Simulation summary

- In2Sb2S3Te3 (Pm, no. 6), 2D sheet, number of layers: 2: DFT-LDA (remark: doubtful) E_vac − E_F 5.36 eV
- Ba6PtAu2Zn (R3), neutral Au vacancy (next to 6 Ba and 1 Pt), 30-atom cell: HSE06 hybrid DFT density of electronic states g(E) within roughly 0.4 eV on either side of the Fermi level 0.703 states/eV per atom
- VNbO4 (Cmm2), (010) surface, 10.0 Å film: optB88-vdW E_vac − E_F 4.99 eV
- Fe3Sn (P63/mmc): DFT (PBEsol) density of electronic states g(E) within roughly 0.4 eV on either side of the Fermi level 0.769 states/eV per atom, spin polarization near the Fermi level -25.60 %, highest spin magnetic moment among all atomic sites 2.211 μB [measured: ordered moment = 2.27 μB (single crystal, for Fe, 2 K, SQUID saturation magnetisation per Fe)]
- Al2Ga3PAs4(010) surface (Cm, no. 8), 6.0 Å thick film: r2SCAN meta-GGA VBM depth below vacuum 5.49 eV
- Ni5Ga6 (C2/m), neutral Ni vacancy (site 2 of 3), 33-atom cell, Ni-rich: GAM (remark: doubtful: it includes the strain energy of another functional's geometry) energy of formation 1.46 eV
- Sn2In3Au4Sb (P3m1, no. 156): optB88-vdW density of electronic states g(E) within roughly 0.4 eV on either side of the Fermi level 0.384 states/eV per atom
- SnPdScLi(110) surface (F-43m, no. 216), 4.6 Å thick film: r2SCAN meta-GGA mean nearest-neighbor separation 2.616 Å, separation of the film's two opposite outermost atomic planes 5.066 Å, minimum nearest-neighbour distance 2.497 Å
- Co6MgSbAs3 (P-6m2, no. 187), neutral magnesium on the cobalt site (MgCo) (4-fold site), pure-element reservoirs, 33-atom supercell: r2SCAN+rVV10 (remark: doubtful: it includes the strain energy of another functional's geometry) energy of formation 0.72 eV
- Zn6ZrHf3Sc2 (I4mm, no. 107): HSE12s mean atomic volume 18.5 A^3/atom
- Ir6WMn (P-6m2, no. 187): PET-OMat-S (machine-learned potential) (remark: not the ground state) enthalpy of formation -0.27 eV atom⁻¹
- Ti2Al5 (I4/mmm): WC density of electronic states g(E) within roughly 0.4 eV on either side of the Fermi level 0.692 states/eV per atom
- LaB8 (P6/mmm, no. 191): WC density of electronic states g(E) within roughly 0.4 eV on either side of the Fermi level 0.399 states/eV per atom
- GaBP2 (Cmmm, no. 65): DFT (PBEsol) polycrystalline longitudinal sound velocity 7.319 km/s, transverse wave speed c_T in a polycrystalline solid 4.253 km/s, θ_D from the mean sound velocity 553.0 K
- GaIn3Se2S2 (Pm, no. 6): r2SCAN+D3(BJ) enthalpy of formation -0.69 eV atom⁻¹
- Ca2Sr5(100) surface (C2/c, no. 15), 9.1 Å thick film: DFT (PBEsol) (remark: doubtful) density of electronic states g(E) within roughly 0.2 eV on either side of the Fermi level 1.525 states/eV per atom